When TiTaSi4 (space group F222) (+2% biaxial strain in the (010) plane) is calculated with PET-OMat-S (machine-learned potential), the energy difference ΔE with respect to the unstrained lattice is 14.55 meV/atom and the average in-plane stress (σ_xx + σ_yy)/2 (tensile > 0) is 7.732 GPa.
We ran DFT (PBE) on GaVC2 (space group P3m1) (-2.25% uniaxial strain along [0001], other dimensions held) and found that its harmonic mean of the directional hole effective masses is 0.723 mₑ and its uniaxial normal stress (compression negative) is -5.939 GPa.
We ran DFT (PBEsol) on Ga3P2As (space group P3m1) and found that its bulk modulus B_0 is 80 GPa.
When alpha-NaH2N (space group Fddd) (+4.5% uniaxial strain along [001], other dimensions held) is calculated with HSE06@PBE, the calculated E_gap is 3.25 eV.
When face-centered cubic Ru is calculated with SCAN, the volume is 13.2 Å3/atom. As measured, Ru (P63/mmc) has a volume of 13.55 Å³/atom (diffraction).
When Pt2Co3Si10 (space group R-3m) is calculated with r2SCAN meta-GGA, the mean density of states in a window of roughly ±0.4 eV centred on E_F is 0.217 states/eV per atom.
We ran DFT (PBEsol) on GeSi3 (space group P-4m2) (-4.5% biaxial strain in the (001) plane, other dimensions held) (remark: without LO-TO splitting) and found that its ω_max(Γ) is 534 cm-1. Measurements on Si0.75Ge0.25 (diamond-type random alloy, Fd-3m) find a highest zone-centre phonon of 502 cm⁻¹ (film, 300 K, Raman scattering).
We ran r2SCAN meta-GGA on Ni3Cu3Sn2 (space group Pm) and found that its volume is 13.2 Å3/atom.
We ran DFT-LDA on Ag3Al4 (space group I4/mmm) (remark: doubtful) and found that its mean density of states in a window of roughly ±0.2 eV centred on E_F is 0.310 states/eV per atom.
When Fe4Co3Pt (space group Cmmm) (-1% uniaxial strain along [010]) is calculated with DFT (PBEsol), the mean density of states in a window of roughly ±0.2 eV centred on E_F is 0.896 states/eV per atom, the spin polarisation near the Fermi level is -56.55 %, the largest single-site spin moment (m_max) is 2.706 μ_B, the energy difference ΔE with respect to the unstrained lattice is 0.496 meV/atom and the uniaxial normal stress (compression negative) is -1.417 GPa.
We ran DFT (PBEsol) on ScInN2 (space group P3m1) and found that its lowest zone-center optical phonon frequency (negative if imaginary) is 121.3 cm-1 and its average high-frequency dielectric constant is 6.928.
We ran vdW-DF2 on a two-dimensional (2D) nanosheet of WSeTe and found that its mean density of states in a window of roughly ±0.2 eV centred on E_F is 0.254 states/eV per atom.
We ran HSE06@PBE on a two-dimensional (2D) nanosheet of WMoS2Te2 (+4.8% biaxial strain in its plane) and found that its CBM depth below vacuum is 4.18 eV.
We ran RPBE on B2NSb (space group R3m) (remark: doubtful: it includes the strain energy of another functional's geometry) and found that its formation energy per atom is 0.86 eV atom⁻¹.
When a two-dimensional (2D) nanosheet of SnSc2Te4 is calculated with r2SCAN meta-GGA, the CBM depth below vacuum is 4.53 eV.
We ran DFT (PBEsol) on VCrSe2 (space group C2/m) (+2% biaxial strain in the (001) plane) and found that its net magnetic moment μ is 0.00 Bohr magnetons per atom.